Calculated properties

- Li2NbBiO6 [R-3], (11-20) surface, 7.8 Å film: vdW-DF-cx EA 6.02 eV
- MgGeO3 [C2/m], (100) surface, 11.6 Å film: PBEsol EA 5.17 eV
- rutile GeO2 [P42/mnm], (001) facet, 5.8-Å-thick slab: revTPSS EA 5.54 eV
- Ca4CTeI2 [C2/m], (010) facet, 10.4-Å-thick slab: PBEsol EA 1.76 eV
- Cd2Zn3S5 [R3m], (11-20) facet, 3.9-Å-thick slab: PBEsol+D3(BJ) EA 3.41 eV
- Cu2SnS3 [Cc], (010) surface, 16.9 Å film: LDA EA 5.02 eV
- Si2GeSn [P3m1], (11-20) surface, 6.1 Å film, hydrogen-capped: PBE EA 3.18 eV
- MnS2 [P-1], freestanding sheet, 1 ML: r²SCAN+rVV10 EA 5.30 eV
- In2Ga2AlAs5 [R3m], (11-20) facet, 4.1-Å-thick slab: PBEsol EA 3.71 eV
- MoSeTe [P63mc], freestanding sheet, thickness of 3 layers: rev-vdW-DF2 (remark: doubtful) EA 5.51 eV
- CdHgZn2S4 [Cm], (010) facet, 5.9-Å-thick slab: PBE+D3 EA 3.96 eV
- xenotime YPO4, (110) facet, 9.7-Å-thick slab: LDA EA 2.92 eV
- CdZnO2 [P3m1], (11-20) facet, 8.4-Å-thick slab: r²SCAN EA 4.73 eV
- As2Te3, sheet: LAK EA 3.91 eV
- beta-NaFeO2-type ZnGeN2, (100) facet, 8.1-Å-thick slab: LDA EA 4.64 eV
- Cs2PtC2 [P-3m1], (11-20) surface, 5.8 Å film: LAK EA 0.41 eV
- LiNiO2 [C2/m], (100) surface, 4.7 Å film: LDA EA 6.77 eV
- BiInSe3 [R3m], freestanding sheet, thickness of 3 layers: r²SCAN+D4 (remark: doubtful) EA 5.71 eV
- HgSO4 [Pmn21], (100) facet, 6.6-Å-thick slab: PBE EA 5.63 eV
- wurtzite CdS [P63mc], (11-20) surface, 4.1 Å film: PBEsol EA 3.81 eV [experiment: CdS (P63mc): electron affinity 4.8 eV (single crystal, photoemission)]
- SnGeBi4Te8 [C2/m], freestanding sheet, thickness of 2 layers: r²SCAN+rVV10 EA 4.26 eV
- InSb, (110) facet, 4.6-Å-thick slab: HSE06 EA 3.38 eV [experiment: electron affinity 4.59 eV (single crystal, (110) face, photoelectric threshold minus gap)]
- LiBeAs [P4/nmm], (100) facet, 9.4-Å-thick slab: r²SCAN+D3(BJ) EA 3.00 eV
- Cd2STe [R3m], (11-20) facet, 8.9-Å-thick slab: rSCAN EA 4.17 eV